HSE06 + SOC predicts that conduction electrons in tetragonal TlAlF<sub>4</sub> (space group I4/mcm) has a S at carrier concentration 1e+18 cm⁻³ and T = 600 K of -641 μV/K, a S at carrier concentration 1e+19 cm⁻³ and T = 600 K of -443 μV/K, a S at carrier concentration 1e+20 cm⁻³ and T = 600 K of -251 μV/K and a S at carrier concentration 1e+21 cm⁻³ and T = 600 K of -94 μV/K.
DFT-r2SCAN gives trigonal Ti<sub>6</sub>CO<sub>2</sub> (space group P-31m) a formation energy of -1.54 eV/atom.
DFT-r2SCAN gives Ba2La2O5 (space group Pnma) an average volume per atom of 20.7 Å3/atom.
DFT-r2SCAN predicts that the Sr 3d core level of SrNb2O6 (space group P-31m) (reference: strontium, in space group 225) has an E<sub>B</sub> measured from E<sub>VBM</sub> of 130.83 eV, a shift in binding energy of -3.37 eV, a core-level shift in the initial-state approximation of -5.25 eV and a final-state contribution to the CLS of 1.88 eV.
DFT-r2SCAN predicts that Cu3PSe4 (space group I-42m) has a mean phonon frequency ⟨ω⟩ for Cu atoms of 122 cm⁻¹, a mean phonon frequency ⟨ω⟩ for P atoms of 310 cm⁻¹ and a mean phonon frequency ⟨ω⟩ for Se atoms of 155 cm⁻¹.
DFT-r2SCAN predicts that tetragonal In<sub>2</sub>Se<sub>2</sub>S (space group I4<sub>1</sub>md) (remark: signs depend on the cell's orientation) has a SHG coefficient d<sub>33</sub> of 10.6 pm/V and a SHG coefficient d<sub>31</sub> of -4.63 pm/V.
DFT-r2SCAN predicts that Mg4B6O12Se (space group I-43m) has a constant-volume specific heat capacity at 298 K of 0.740 kJ/(kg K).
r2SCAN + SOC predicts that holes in Ca2Bi2O2Se3 (space group C2/m) (remark: The undoped crystal's own electrons and holes change the coefficient by 10 μV/K or more up to 10¹⁸ per cm³ at 900 K, and the second set's often at heavier doping and lower temperature too. Those values hang on the gap, and on giving electrons and holes the same relaxation time. r2SCAN usually makes a gap too narrow. HSE06 gives these bands a gap of 0.97 eV) has a S at carrier concentration 1e+18 cm⁻³ and T = 600 K of 496 μV/K, a S at carrier concentration 1e+19 cm⁻³ and T = 600 K of 305 μV/K, a S at carrier concentration 1e+20 cm⁻³ and T = 600 K of 153 μV/K and a S at carrier concentration 1e+21 cm⁻³ and T = 600 K of 56 μV/K.
r2SCAN + SOC predicts that mobile holes (h⁺) in orthorhombic Cd<sub>2</sub>GeAs<sub>4</sub> (space group Pnma) (remark: The undoped crystal's own electrons and holes change the coefficient by 10 μV/K or more up to 10¹⁸ per cm³ at 600 K and up to 10¹⁹ at 900 K, and the second set's often at heavier doping and lower temperature too. Those values, of which some even have their sign reversed, hang on the gap, and on giving electrons and holes the same relaxation time. r2SCAN usually makes a gap too narrow. HSE06 gives these bands a gap of 0.66 eV) has a maximum S²σ/τ at 300 K for abs(S) ≥ 100 μV/K of 3.3 ×10¹⁰ W/(m K² s) and a maximum S²σ/τ at 600 K for abs(S) ≥ 100 μV/K of 18 ×10¹⁰ W/(m K² s).
DFT-r2SCAN gives monoclinic Sr<sub>8</sub>PtSi<sub>2</sub>O<sub>14</sub> (space group C2) an average volume per atom of 14.6 Å3/atom.
DFT-r2SCAN predicts that Na2MnTiS4 (space group P2/m) (remark: without LO-TO splitting) has a maximum zone-center phonon frequency (no LO-TO splitting) of 334 cm⁻¹.
r2SCAN + SOC predicts that 3R-MoSe<sub>2</sub> (remark: The undoped crystal's own electrons and holes change the coefficient by 10 μV/K or more up to 10¹⁸ per cm³ at 900 K, and the second set's often at heavier doping and lower temperature too. Those values hang on the gap, and on giving electrons and holes the same relaxation time. r2SCAN usually makes a gap too narrow. HSE06 gives these bands a gap of 1.37 eV) has a thermoelectric power of the undoped crystal parallel to the a axis at 600 K of -102 μV/K, a thermoelectric power of the undoped crystal parallel to the a axis at 900 K of -36 μV/K, a S<sub>c</sub> (undoped, 600 K) of -294 μV/K and a S<sub>c</sub> (undoped, 900 K) of -194 μV/K.
DFT-r2SCAN predicts that Sr2AgF8 (space group Immm) (at 300 K) has a frequency at 50% cumulative lattice thermal conductivity of 59 cm⁻¹ and a frequency at 90% cumulative lattice thermal conductivity of 227 cm⁻¹.
DFT-r2SCAN gives monoclinic BaY<sub>2</sub>Si<sub>3</sub>O<sub>10</sub> (space group P2<sub>1</sub>/m) an average volume per atom of 13.6 Å3/atom. In the lab, it shows a volume of 13.51 Å³/atom (293 K, diffraction).
r2SCAN+rVV10 gives orthorhombic RbMgAuTe<sub>2</sub> (space group Cmme) (remark: has imaginary modes; without LO-TO splitting) a maximum zone-center phonon frequency (no LO-TO splitting) of 293 cm⁻¹.
DFT-r2SCAN gives rhombohedral NaEuS<sub>2</sub> (space group R-3m) a net spin moment of 1.50 μB/atom.